Simulation summary

Zn6HgSe7 in #160
functional: HSE06
crystal density: 5.669 g/cm3
average nearest-neighbor distance: 2.478 Å
unit-cell edge length a: 4.071 Å
c: 70.15 Å
average nearest-neighbor distance at the 4-coordinate Se site: 2.499 Å

Ru2NiGeSi2 in P4/mmm
functional: rMS-RPBEl
volume per atom: 12.4 Å³ per atom

PdPt3Fe4 in #12
functional: PBEsol+DMFT
largest lasting magnetic moment of any d shell in the paramagnetic regime: 2.626 Bohr magnetons
highest instantaneous on-site magnetic moment of the d electrons: 2.839 Bohr magnetons

AlRe2V3 in #123
functional: PBEsol
C13: 171.6 GPa
C33: 277.6 GPa
C44: 124.5 GPa
largest on-site spin moment: 0.509 Bohr magnetons
Poisson's ratio from the Hill-averaged bulk and shear moduli: 0.287
aggregate compressional wave velocity VP: 5.826 km s⁻¹

CdAgCsS2 in #13
functional: PET-OMAD-S (machine-learned potential)
volume per atom: 27.3 Å³ per atom

C4H5N3O2 in #1, P = 2 GPa
functional: MN12-SX
computed band-gap energy: 3.24 eV

Rb2GeBr2I2 in I4/mmm
functional: WC
volume per atom: 37.6 Å³ per atom

SnInMgSb in #99, ε_[001] = -0.75%, uniaxial
functional: r2SCAN
remark: doubtful
DOS near EF (about ±0.2 eV): 0.368 states/eV per atom
average band velocity magnitude at EF: 10.09 10⁵ m/s

Cr3MoNbC2 in #8
functional: HSEsol
computed band-gap energy: 0.00 eV

rhombohedral As, +4.5% strain along the [11-20] axis, no transverse cell relaxation
functional: r2SCAN+D3(BJ)
average nearest-neighbor distance: 2.513 Å
shortest As nearest-neighbour distance: 2.513 Å
d_max from As to its first coordination shell: 2.558 Å

W3VSe5Te3 in #156
functional: rVV10
volume per atom: 23.2 Å³ per atom

PoSe3 in #229, (001) biaxial strain, ε = +1.5%
functional: PBEsol
volume per atom: 25.7 Å³ per atom

C3H3BrN2Se3 in #11
functional: mBEEF
computed minimum direct band gap: 1.711 eV

Hg4CoY5 in #123
functional: r2SCAN
unit-cell edge length a: 3.622 Å
c: 18.54 Å
crystal density: 8.919 g/cm3
average nearest-neighbor distance: 3.143 Å
shortest Hg nearest-neighbour distance: 3.180 Å
d_max from Hg to its first coordination shell: 3.838 Å

RbMgAgTe2 in I-4m2
functional: PBEsol
CBM effective mass: 0.16 mₑ

selenospinel Rh2CuSe4
functional: MACE-MPA-0 (machine-learned potential)
volume per atom: 20.2 Å³ per atom

α-Sn in Fd-3m
functional: MACE-MPA-0 (machine-learned potential)
volume per atom: 35.8 Å³ per atom
experiment: volume = 34.19 Å³/atom (diffraction)

Ni2HfSi2 in #139, ε_[100] = -0.75%, uniaxial
functional: PBEsol+DMFT
largest lasting magnetic moment of any d shell in the paramagnetic regime: 0.058 Bohr magnetons
highest instantaneous on-site magnetic moment of the d electrons: 0.963 Bohr magnetons
QP mass enhancement: 1.137

GaMnInCl6 in #149, AFM stacking of FM (10-11) layers
functional: PBEsol
largest on-site spin moment: 4.275 Bohr magnetons
energy difference ΔE with respect to the ferromagnetically initialised state: -2.63 meV per Mn atom

Na2BePbP2 in P3m1, -1% biaxial strain in the (0001) plane
functional: PET-OMAD-S (machine-learned potential)
volume per atom: 21.1 Å³ per atom

Mg3S2Te in #186
functional: HSE06
heat of formation: -1.32 eV per atom

CrV2HfC4 in #160
functional: SevenNet-l3i5 (machine-learned potential)
C44: 167.1 GPa
Poisson's ratio from the Hill-averaged bulk and shear moduli: 0.307
aggregate compressional wave velocity VP: 7.665 km s⁻¹
polycrystalline shear wave velocity: 4.045 km s⁻¹
Debye temperature ΘD from the average sound velocity: 632.1 K

UFeS3 in Cmcm
functional: LDA
DOS near EF (about ±0.2 eV): 1.345 states/eV per atom
near-EF spin polarization: 84.85 %
largest on-site spin moment: 1.554 Bohr magnetons

CaPbSn2Te4 in Imma, Imma order with 46% unlike pairs
functional: PET-OMAD-S (machine-learned potential)
ΔE relative to the P2/m configuration: -0.069 meV atom⁻¹

MnCrV4 in #123, (100)-plane biaxial strain: +2.4%, cell clamped out of plane
functional: HSE06
computed band-gap energy: 0.00 eV

C9H5N in #2
functional: LDA
remark: doubtful
CBM effective mass: 2.04 mₑ

C4H12F4O2Se2Sn2 in P-1, at 0.5 GPa
functional: PET-OMat-S+D3(BJ) (machine-learned potential)
volume per atom: 11.5 Å³ per atom

In2SiSTe2 in #156
functional: r2SCAN
crystal density: 5.606 g/cm3
average nearest-neighbor distance: 2.845 Å
unit-cell edge length a: 4.086 Å
average nearest-neighbor distance at the 6-coordinate Si site: 2.854 Å

Si3ZrO8 in #111
functional: PBEsol
remark: without LO-TO splitting
highest-frequency Γ mode without LO–TO splitting: 921 cm^-1

LuYH2O2S2 in #6, (001) biaxial strain, ε = +2.4%
functional: SCAN
computed band-gap energy: 3.12 eV

wurtzite-derived Zn2PN3, (001) biaxial strain, ε = +2%
functional: PET-OMAD-S (machine-learned potential)
volume per atom: 10.7 Å³ per atom

ScGa3C3 in P63/mmc
functional: HSE06
computed minimum direct band gap: 2.473 eV
hole effective mass (harmonic mean over directions): 0.365 mₑ